Calculated properties

| Compound | Symmetry | Case | Functional | Volume [Å3/atom] | lab value |
|---|---|---|---|---|---|
| ScIn₂GaO₆ | R3 | -1.5% biaxial strain parallel to (10-10) | SevenNet-l3i5 (machine-learned potential) | 11.9 | - |
| ordered PbSe₀.₅Te₀.₅ | P4mm | - | DFT-PBEsol | 31.3 | - |
| ordered Cd₀.₅Zn₀.₅O | P3m1 | [0001] axis strained uniaxially by -2% | DFT-PBEsol | 13.8 | - |
| HfZrTi₂O₈ | Pmm2 | under 2.5 GPa pressure | MACE-MPA-0+D3(BJ) (machine-learned potential) | 10.4 | - |
| Sn4S7Se | R3m | +1.2% biaxial strain in the (0001) plane | MACE-MPA-0+D3(BJ) (machine-learned potential) | 23.5 | - |
| MgCdCu₂O₄ | P4mm | under 5 GPa pressure | rev-vdW-DF2 | 11.7 | - |
| Na2LiSc3S6 | P2/m | at 10 GPa | DFT-PBE | 16.6 | - |
| half-Heusler HfPtGe | F-43m | - | DFT-PBE | 19.6 | - |
| HfSi₃O₈ | Pmm2 | - | MACE-MPA-0 (machine-learned potential) | 9.2 | - |
| GaAlNSb | P3m1 | - | DFT-PBE | 18.8 | - |
| MgCoO₂ | R-3m | under 4 GPa pressure | DFT-PBEsol | 9.0 | - |
| BaIn₂ | P4/nmm | [110] axis strained uniaxially by -4.5% | DFT-PBEsol | 32.3 | - |
| aktashite (Cu₆Hg₃As₄S₁₂) | - | [0001] axis strained uniaxially by +1% | revPBE+D3(BJ) | 19.7 | unstrained Cu6Hg3As4S12 (R3): volume = 20.43 Å³/atom (diffraction) |
| VCoSi | Pnma | - | DFT-PBE | 12.0 | volume = 12.23 Å³/atom (293 K, diffraction) |
| anatase-type ZrO₂ | - | - | DFT (LDA) | 13.9 | ZrO2 (P21/c): volume = 11.70 Å³/atom (diffraction) |
| TiWO₅ | I4mm | - | DFT (LDA) | 16.8 | - |
| Sr₂ZrSnO₆ | I4/m | +0.75% biaxial strain parallel to (001) | DFT-PBEsol | 13.6 | - |
| LuAlN2 | P4/mmm | - | DFT-PBEsol | 11.1 | - |
| MgCdAl4O8 | F-43m | - | DFT-PBEsol | 10.1 | - |
| NaCl-type BaO | - | - | DFT-PBE | 21.8 | - |
| ZrRuN2 | R-3m | - | DFT-PBEsol | 10.4 | - |
| ordered W₀.₇₅Mo₀.₂₅O₃ | I4mm | - | DFT (LDA) | 13.7 | - |
| Ca2YMn3O8 | P4/mmm | - | PBE+U | 12.4 | - |
| K₂TaNbO₆ | Fm-3m | - | SevenNet-l3i5 (machine-learned potential) | 13.2 | - |
| InGa2AlO6 | Cm | +3% uniaxial strain along [010] | DFT-PBEsol | 11.2 | - |
| orthorhombic NiGe | - | -0.8% biaxial strain parallel to (001) | PET-OMAD-S (machine-learned potential) | 13.0 | unstrained NiGe (Pnma): volume = 13.40 Å³/atom (diffraction) |
| MnFePt₃Ni₃ | P-4m2 | +1.5% biaxial strain parallel to (001) | MACE-MPA-0 (machine-learned potential) | 13.5 | - |
| GeSi₁₁ | Cm | -2.4% biaxial strain parallel to (001) | GFN1-xTB (tight binding) | 21.6 | - |
| LuFe2O4 | C2/m | +1% biaxial strain in the (001) plane | MACE-MPA-0 (machine-learned potential) | 13.2 | unstrained LuFe2O4 (R-3m): volume = 12.34 Å³/atom (diffraction) |
| InGaP2 | Pmn21 | - | DFT-r2SCAN | 22.9 | - |
| NbWS2Se2 | P3m1 | -0.8% biaxial strain in the (0001) plane | PBE+D3(BJ) | 18.9 | - |
| 8H-ZnS | - | - | Stillinger-Weber (force field) | 19.7 | volume = 19.71 Å³/atom (8-layer polytype, diffraction) |